Simulation summary

GeSb2Te4 (space group R3m), -1% (0001) biaxial strain by HSE12s => theoretical direct gap Eg,dir 0.406 eV
CaIn2TiO6 (space group R3), at a pressure of 6 GPa by rev-vdW-DF2 => theoretical direct gap Eg,dir 3.001 eV
ordered Mg0.5Hg0.5Se (space group P3m1), in the MgHgS2 lattice by DD-RSH-CAM => theoretical direct gap Eg,dir 1.696 eV
ScMoN3 (space group Ama2) by DFT (LDA) => theoretical direct gap Eg,dir 1.244 eV
Na3Ag3Sb2 (space group R-3m), +1% uniaxial strain along [0001] by r²SCAN0 => theoretical direct gap Eg,dir 1.925 eV, total energy per atom referenced to zero strain 0.331 meV/atom, axial stress under uniaxial loading (tensile positive) 0.402 GPa
Be2Zn2TeSe3 (space group Pm), +2% (100) biaxial strain by hybrid DFT (HSE06) => theoretical direct gap Eg,dir 2.279 eV, total energy per atom referenced to zero strain 7.254 meV/atom, mean biaxial stress (tension positive) 2.699 GPa
Pb2Cd2Se3Te (space group Pm) by evGW0@r²SCAN => theoretical direct gap Eg,dir 1.862 eV
ZnGaAlS2O2 (space group C2) by DFT (LDA) => theoretical direct gap Eg,dir 1.447 eV
CuPF6 (space group Fm-3m) by TPSSh => theoretical direct gap Eg,dir 2.057 eV
AgSbF6 (space group R-3) by QSGW => theoretical direct gap Eg,dir 7.120 eV
CsAgI2 (space group P4/nmm), in the CsAgBr2 lattice by LDA+SOC => theoretical direct gap Eg,dir 1.497 eV
SrBi2Sc2O7 (space group R32) by hybrid DFT (HSE06) => theoretical direct gap Eg,dir 4.917 eV
Zn3Ga3Te2SeI3 (space group P31m), in the Hg3Ga3Te2SeI3 lattice by optB88-vdW => theoretical direct gap Eg,dir 0.754 eV
MgBeGe2P4 (space group I-4) by hybrid DFT (HSE06) => theoretical direct gap Eg,dir 2.012 eV
K2HfCl2Br4 (space group C2/m) by DD-r²SCANH => theoretical direct gap Eg,dir 6.012 eV
ZnSiN2 (space group P3m1), +0.75% uniaxial strain along [11-20] by DD-PBE0 => theoretical direct gap Eg,dir 2.068 eV
Al4GeSnO10 (space group Amm2) by hybrid DFT (HSE06) => theoretical direct gap Eg,dir 5.470 eV
BSiAsN4 (space group R3), in the BSiPN4 lattice by hybrid DFT (HSE06) => theoretical direct gap Eg,dir 6.277 eV
PbZnSe2 (space group Cm), in the CdZnSe2 lattice by DSH => theoretical direct gap Eg,dir 2.185 eV
Sc2S3 (space group R-3), at a pressure of 1.5 GPa by hybrid DFT (HSE06) => theoretical direct gap Eg,dir 2.790 eV [experiment: Sc2S3 (Fddd): optical gap 2.53 eV (at an unstated temperature, by diffuse reflectance, on a powder)]
RbK2NaI4 (space group P2/m) by HSE12s => theoretical direct gap Eg,dir 4.655 eV
Fr2RhF5 (space group P4/mmm) by DFT (r2SCAN) => theoretical direct gap Eg,dir 0.805 eV
Ru3Si (space group Fm-3m), in the Fe3Si lattice by hybrid DFT (HSE06) (remark: doubtful) => theoretical direct gap Eg,dir 0.955 eV
CsSrAs (space group P4/nmm) by hybrid DFT (HSE06) => theoretical direct gap Eg,dir 1.806 eV
AlBN2 (space group P-4m2), (110) in-plane biaxial strain of +1.5%, no out-of-plane cell relaxation by BLYP => theoretical direct gap Eg,dir 3.358 eV
ScInAlN3 (space group P3m1) by hybrid DFT (HSE06) => theoretical direct gap Eg,dir 3.497 eV
NbIrSi (space group F-43m) by M08-SO => theoretical direct gap Eg,dir 4.316 eV
Al2S3 (space group I41md) by DD-r²SCANH => theoretical direct gap Eg,dir 5.250 eV [experiment: Al2S3 (P61): band gap 4.1 eV]
Pb4SnS4Se (space group R-3m), +2% biaxial strain in the (0001) plane, other dimensions held by vdW-DF-cx (remark: doubtful: the gap is so narrow that the bands may be crossed or inverted) => theoretical direct gap Eg,dir 0.196 eV
AgHg2GaSe2S2 (space group Cm), in the AgHg2InSe2S2 lattice by hybrid DFT (HSE06) => theoretical direct gap Eg,dir 0.583 eV
LiSi2P3 (space group Imm2), shear strain of +2.25% between the [001] and [100] directions by hybrid DFT (HSE06) => theoretical direct gap Eg,dir 0.775 eV, total energy per atom referenced to zero strain 1.451 meV/atom, shear stress τ 1.082 GPa
Mg2C3 (space group C2/m), +3% biaxial strain in the (100) plane, other dimensions held by hybrid DFT (HSE06) => theoretical direct gap Eg,dir 2.764 eV, total energy per atom referenced to zero strain 13.56 meV/atom, mean biaxial stress (tension positive) 6.229 GPa